Calculated properties

vdW-DF-cx predicts that Sb2TeS2 in R3m has a net moment of 0.00 μB per atom.
r2SCAN gives MgHfIr2 in Fm-3m a net moment of 0.00 μB per atom.
r2SCANh gives MnVO4 in C2/c a net moment of 0.00 μB per atom.
HSEsol gives AgBi3O6 in P2/m a net moment of 0.00 μB per atom.
r2SCAN predicts that GaAlAsP in Cc has a net moment of 0.00 μB per atom.
r2SCAN+rVV10 gives Ca4Ta2O9 in P-3c1 a net moment of 0.00 μB per atom.
r2SCAN predicts that cubic Cd1 Nd3 O1 in Pm-3m (remark: 4f moments left out) has a net moment of 0.00 μB per atom.
r2SCAN predicts that rhombohedral Ag3 La1 S3 in R-3 has a net moment of 0.00 μB per atom.
r2SCAN+rVV10 predicts that TbSBr in P21/c (remark: 4f moments left out) has a net moment of 0.00 μB per atom.
r2SCAN gives Rb3AlO3 in C2/m a net moment of 0.00 μB per atom.
r2SCAN gives monoclinic Ge2 Mg2 P1 Sb3 in C2 a net moment of 0.00 μB per atom.
HSE06 gives Li2BaSiTe4 in I-42m a net moment of 0.00 μB per atom.
r2SCAN gives Sc2TeS in R3m a net moment of 0.00 μB per atom.
r2SCAN predicts that InB3O6 in Ibam has a net moment of 0.00 μB per atom.
HSE06 predicts that cubic Bi4 Cu3 La3 in I-43d has a net moment of 0.00 μB per atom.
r2SCAN gives CaIn5O8 in R-3m a net moment of 0.00 μB per atom.
Measurements on Co2TiSn (Fm-3m) find a saturation moment per atom of 0.49 μB. r2SCAN gives Heusler Co2TiSn in Fm-3m a net moment of 0.50 μB per atom.
HSE06 gives monoclinic Ca2 Nb1 O6 Y1 in P21/c a net moment of 0.00 μB per atom.
r2SCAN gives tetragonal Ag1 Al1 Pd2 in P4/mmm a net moment of 0.00 μB per atom.
r2SCAN gives B2 SrCd a net moment of 0.00 μB per atom.
r2SCAN+U predicts that CaTi2O4 in Cmcm has a net moment of 0.00 μB per atom.
r2SCAN gives tetragonal Ag1 Al1 Ge1 Se4 in I-4 a net moment of 0.00 μB per atom.
r2SCAN predicts that rhombohedral O13 Te6 Zn1 in R-3 has a net moment of 0.00 μB per atom.
r2SCAN gives TiNb5 in C2/m a net moment of 0.00 μB per atom.